First-principles data

Calculations on LiInTe2 (P3m1) with PET-OMat-S (machine-learned potential) yield a K_0 of 21 GPa.
Calculations on a neutral Ge vacancy (V_Ge) (site 6 of 9) in ordered Ge0.75Si0.25 (P3m1) (48-atom cell) with DFT-LDA (remark: doubtful) yield a total spin moment per cell of 0.000 μB.
With PBEsol+U, we obtain for the (001) face of titanium(IV) oxide (Pnma) (4.5 Å film) an electron affinity (EA) of 3.38 eV. Experiment gives TiO2 (phase not stated) an electron affinity of 3.9 eV.
Calculations on the (11-20) face of LiNbS3 (R3c) (6.3 Å film) with HSE06@PBE yield a calculated E_g (direct) of 2.274 eV.
Calculations on aluminium antimonide (F-43m) with GGA-PBEsol (remark: doubtful: it includes the strain energy of another functional's geometry) yield an enthalpy of formation of -0.12 eV per atom. Experimentally, it has a formation enthalpy of -50.4 kJ/mol.
With HSE06@PBE, we obtain for a sheet of 2H-WS2 (P63/mmc) (1 layer) a calculated band gap of 2.41 eV. When WS2 (P63/mmc) is measured, the band gap is 2.73 eV (monolayer, two-photon absorption).
Calculations on α-titanous chloride with PBE+D3(BJ) yield a lattice parameter a of 5.944 angstrom, a c lattice constant of 17.52 angstrom, a ρ of 2.866 g/cm³, a mean nearest-neighbour distance of 2.410 angstrom and a mean layer spacing of 5.841 angstrom. Experiment gives TiCl3 (R-3) a = 6.13, c = 17.54 Å (DO5) and a density of 2.71 g/cm³ (α, X-ray diffraction).
With GGA-PBE, we obtain for Cd substituting for Al (3-fold site) in NiAl3 (R-3m) (16.7% Cd) an electronic DOS in a window of about ±0.4 eV centered on the Fermi energy of 0.436 states/eV per atom.
With optB88-vdW, we obtain for a neutral Zr vacancy in TiZr2N3 (P-3m1) (24-atom cell) an electronic DOS in a window of about ±0.4 eV centered on the Fermi energy of 0.343 states/eV per atom.
With r2SCAN+rVV10, we obtain for the (001) face of IrSi2Ti (P21/m) (12.0 Å film) a vacuum work function of 5.04 eV.
Calculations on hcp Zn (P63/mmc) with GGA-PBEsol yield an average volume per atom of 14.2 Å³ per atom. In experiments on it, the volume is 15.21 Å³/atom (diffraction).
With GGA-PBEsol, we obtain for the (100) face of LaLiSb2 (P4/nmm) (4.3 Å film) a γ_surf of 0.88 J/m^2.
Calculations on a 2D sheet of Hf2S8TiZr (P2/m) (3 layers) with PBE+D3(BJ) yield an ionization potential of 6.17 eV.
Calculations on the (110) face of NbSi4Ti (F222) (4.2 Å film) with GGA-PBE yield a mean nearest-neighbour distance of 2.502 angstrom, a distance between the top and bottom atomic planes of the slab of 2.299 angstrom and a closest atom–atom distance of 2.458 angstrom.
Calculations on a neutral Pt vacancy (V_Pt) in L12 Fe3Pt (32-atom cell, Fe-rich) with GGA-PBEsol yield an E_f of 2.77 eV.
With GGA-PBE, we obtain for Ag6SbSn (Pmm2) a lattice parameter a of 4.841 angstrom, a length of lattice vector b of 6.094 angstrom and a c lattice constant of 5.337 angstrom.